Computed values

Compound; Symmetry; System; measured; Theory; Remark; Result
MoAl; Cmmm, no. 65; +4.5% strain along the [100] axis, no transverse cell relaxation; -; PBEsol; -; lowest q = 0 optical phonon frequency ν_opt (minus sign if imaginary) 92.67 cm^-1
HfAu₂; I4/mmm, no. 139; -; -; PBE; -; "DOS within ~0.2 eV of E_F 0.514 states/eV per atom; mean magnitude of the group velocity on the Fermi surface 3.068 10⁵ m/s"
Ir₁₁Ni; P6̄m2, no. 187; -; -; GFN1-xTB (tight binding); without LO-TO splitting; highest-frequency Γ mode without LO–TO splitting 124 cm^-1
Al2SiO5; Cmcm; -; Al2SiO5 (sillimanite, Pnma): formation enthalpy = -623.7 kcal/mol (298 K); r²SCAN; doubtful: it includes the strain energy of another functional's geometry; E_form -3.1 eV per atom
HgFI; P4̄m2, no. 115; -; -; LDA; -; conduction-band effective mass 0.13 m0
BaK₂S₂; P3̄m1, no. 164; -; -; HSE06@PBE; -; calculated band gap 3.7 eV
Na2TiMoO6; R3; -1.5% biaxial strain in the (0001) plane; -; rev-vdW-DF2; doubtful; directionally averaged hole effective mass (harmonic mean) 2.441 m0
Li₂TiWO₆; R3, no. 146; -; -; PBEsol; -; "directionally averaged hole effective mass (harmonic mean) 1.748 m0; polycrystalline shear modulus in the Voigt-Reuss-Hill approximation 44.95 GPa; aggregate Young's modulus Y (VRH) 116.2 GPa; C11 231.8 GPa; C12 103.4 GPa"
Hf₃ZrC₂N₂; C2/m, no. 12; -2.4% isotropic strain within the (001) plane; -; PBE; doubtful; E(ε) − E(0) 26.04 meV/atom
In₅P₂Sb₃; Imm2, no. 44; under uniaxial strain of +1% in the [010] direction; -; LDA; -; calculated band gap 0.0 eV
MgHg₄S₅; I4̄m2, no. 119; -; -; MACE-MPA-0 (machine-learned potential); without LO-TO splitting; highest-frequency Γ mode without LO–TO splitting 308 cm^-1
HfZrSe₄; C2/m, no. 12; -; -; PBE+D3(BJ); -; "shortest Zr–neighbor distance in the first coordination shell 2.685 Å; longest Zr–X distance (X = first-shell neighbor) 2.686 Å"
Hf₃Se₅Te; -; freestanding sheet, uniaxially strained by +0.8% along a shortest lattice vector; -; HSE06@PBE; -; ionization potential (IP) 5.7 eV
Co₂PdNi₂; R3̄m, no. 166; -1% isotropic strain within the (0001) plane; -; SevenNet-l3i5 (machine-learned potential); -; cell volume per atom 12 Å³ per atom
Cu₆STe₅; Pmm2, no. 25; +1% isotropic strain within the (001) plane; -; LDA; doubtful: it includes the strain energy of another functional's geometry; E(ε) − E(0) 3.012 meV/atom
cubic CdTe; -; +2.4% isotropic strain within the (001) plane; unstrained CdTe (F-43m): highest zone-centre phonon = 141 cm⁻¹ (Raman scattering); PBE; without LO-TO splitting; highest-frequency Γ mode without LO–TO splitting 128 cm^-1
cassiterite (SnO₂); -; +0.8% isotropic strain within the (001) plane; unstrained SnO2 (rutile, P42/mnm): highest zone-centre phonon = 782 cm⁻¹ (single crystal, B2g); MACE-MPA-0 (machine-learned potential); without LO-TO splitting; highest-frequency Γ mode without LO–TO splitting 693 cm^-1
rhombohedral Sb; R-3m; +2.25% shear strain between [0001] and [1-100]; -; r²SCAN; doubtful: the k-mesh, or the interpolation on it, may be too coarse; DOS within ~0.2 eV of E_F 0.059 states/eV per atom
hexagonal diamond Si; -; -; Si (Fd-3m): shear modulus = 66.7 GPa (298 K, Voigt-Reuss-Hill average), Young's modulus = 160 GPa (298 K), Poisson's ratio = 0.28 (298 K), Vickers hardness = 12 GPa; SCAN; -; "polycrystalline shear modulus in the Voigt-Reuss-Hill approximation 68.05 GPa; aggregate Young's modulus Y (VRH) 166.3 GPa; ΔE vs. the cubic diamond phase 11.47 meV/atom; Poisson's ratio ν_H in the Hill approximation 0.222; calculated Vickers hardness (empirical relation) 10.28 GPa"
Y₂TaNbO₈; C2, no. 5; +2.4% isotropic strain within the (010) plane; -; PBEsol; -; calculated minimum direct band gap 3.769 eV
La₂Au₄AgSn; R3̄m, no. 166; -; -; MACE-MPA-0 (machine-learned potential); -; bulk modulus B 69 GPa
BaCd₂PAs; P4mm, no. 99; -; -; PBEsol; -; cell volume per atom 29 Å³ per atom
YSc₂In₂N₅; R3̄m, no. 166; -; -; r²SCAN; -; conduction-band effective mass 0.62 m0
FeCoMnNi; Pmmm, no. 47; -; -; PBEsol; not the ground state; "density ρ 9.138 g/cm³; avg. NN distance r_NN 2.443 Å; a-axis length 3.454 Å; b 3.457 Å; lattice parameter c 3.476 Å; ⟨d⟩ from the Mn site to its 12 NNs 2.448 Å"